We ran DFT-LDA on the (1 1 0) surface of L21 Co2SnTi (4.2 Å film) and found that its density of states within about 0.2 eV of the Fermi energy is 1.044 states/eV per atom and its maximum spin magnetic moment on a single atom is 0.000 μB. We ran DFT (PBE) on RhPtO4 [Cmmm] (remark: without LO-TO splitting) and found that its highest optical phonon frequency at Γ is 715 cm-1. We ran DFT (PBEsol) on the Si_Co defect in spinel Co2CuS4 (12.5% Si) and found that its density of states within about 0.4 eV of the Fermi energy is 0.452 states/eV per atom. We ran PBE+D3(BJ) on the Pd_i (q = 0) defect in NbPdS6Ta [Cm] (27-atom cell, from the pure elements) and found that its formation energy is -0.05 eV. We ran DFT-LDA on Ta substituting for W in alpha-WB [I41/amd] (12.5% Ta) and found that its density of states within about 0.4 eV of the Fermi energy is 0.304 states/eV per atom. When the (11-20) surface of B4 MgO (8.3 Å film) is calculated with rigid-ion Morse (force field), the specific surface energy is 1.28 J/m². Experimentally, MgO (Fm-3m) has a surface energy of 1.2 J/m² (experimental). We ran DFT (PBE) on the (0 1 0) surface of C4HfMoZr2 [Cm] (8.1 Å film) and found that its specific surface energy is 2.82 J/m². When the Bi_Si defect in edgarbaileyite (Hg6O7Si2) (1 in 4) is calculated with DFT (PBEsol) (remark: doubtful), the substitution energy is 7.14 eV. When a 2D form of ClOV [Pmmn] (2 layers) is calculated with DFT (PBEsol), the theoretical band gap is 0.00 eV. Measurements on bulk ClOV (Pmmn) find a band gap of 2.0 eV. When ordered Cs0.5K0.5HF2 [I422] is calculated with r2SCAN meta-GGA, the enthalpy of formation is -2.38 eV atom⁻¹. We ran DFT-LDA on the (0001) surface of AuLi2P [P6_3/mmc] (11.7 Å film) (remark: doubtful: it includes the strain energy of another functional's geometry) and found that its specific surface energy is 0.51 J/m². When a (0001)-oriented film of Ag3Au (about 10 Å thick) is calculated with DFT (PBE), the theoretical band gap is 0.00 eV. We ran PET-OMAD-S+D3(BJ) (machine-learned potential) on ordered In0.25Sc0.125Ga0.125Al0.5N [Cm] and found that its B0 is 175 GPa. We ran PET-MAD-S 1.6 (machine-learned potential) on a neutral Te-on-Sn antisite in rock-salt SnTe [Fm-3m] (32-atom cell, Sn-rich) and found that its formation energy is 1.76 eV. When α-PbO2-type O2Sn [Pbcn] is calculated with MACE-MPA-0 (machine-learned potential), the average volume per atom is 12.3 Å3/atom. Measurements on O2Sn (P42/mnm) find a volume of 11.91 Å³/atom (diffraction). When the H_i (q = 0) defect in ordered Ge0.25Si0.75 [P1] (24-atom cell) is calculated with DFT (PBEsol), the largest host-atom relaxation distance is 0.456 Å.